Calculated properties

Q: What does HSE06 give for an Au_Ge center in Mn3Ge (space group No. 221) (1 of 8 replaced)?
A: The average DOS within approximately ±0.4 eV of the Fermi level is 0.418 states/eV per atom, the spin polarisation near the Fermi level is -47.47 %, the total spin moment per cell is 78.31 μB and the maximum local spin moment is 3.450 μB.

Q: What does PBEsol give for Ca2FeReO6(0 1 0) (space group No. 14) (11.1 Å thick) (remark: doubtful)?
A: The ionization potential (IP) is 4.24 eV.

Task: estimate the HSE06 result for a neutral V_W center (next to 6 Ta and 2 W) in Ta2W3 (space group No. 166) (Ta-rich case, periodic cell with 35 atoms) (remark: doubtful: it includes the strain energy of another functional's geometry).
Answer: E_form 3.41 eV

Task: estimate the r2SCAN result for SrBe2PAs(1 0 0) (space group No. 107) (7.4 Å thick) (remark: doubtful: the cells may differ in a second way, such as a distortion that only some of them made, so their differences needn't come from the stated change).
Answer: surface energy per unit area 0.69 J/m2

Task: estimate the rev-vdW-DF2 result for a neutral V_Pt center (site 2 of 5) in ordered PtS0.2Se1.6Te0.2 (space group No. 156) (supercell size: 45 atoms, reference: pure elements).
Answer: E_form 2.38 eV

Q: What does HSE06 give for In6Ga2PtO8 (space group No. 225)?
A: The compression modulus is 145 GPa.

Task: estimate the r2SCAN-L result for NiTeBr (space group No. 2).
Answer: average DOS within approximately ±0.4 eV of the Fermi level 0.837 states/eV per atom

Q: What does PET-OMat-S (machine-learned potential) give for Sc8Ir4ZnIn (space group No. 12)?
A: The compression modulus is 106 GPa.

Q: What does r2SCAN give for GeCu2O4 (space group Fddd) (remark: not the ground state)?
A: The maximum local spin moment is 0.669 μB.
Measurements on GeCu2O4 (I41/amd) find an ordered moment of 0.89 μB (for Cu, 2 K, neutron powder diffraction).

Task: estimate the r2SCAN result for the (100) surface of CaNi2O5 (space group Pmmn) (7.2 Å film).
Answer: conduction band minimum below the vacuum level 4.93 eV

Q: What does r2SCAN give for ordered ZrIn0.5Al0.5(1 0 0) (space group No. 139) (8.6 Å thick)?
A: The average nearest-neighbor distance is 3.026 angstrom, the extent of the slab's atomic coordinates along the surface normal is 6.698 angstrom and the smallest interatomic separation is 3.010 angstrom.

Q: What does LDA give for a Mg_Sc center (14-fold site) in Sc2Pd (space group No. 227) (1 of 16 replaced) (remark: doubtful: it includes the strain energy of another functional's geometry)?
A: The substitutional energy is 0.30 eV.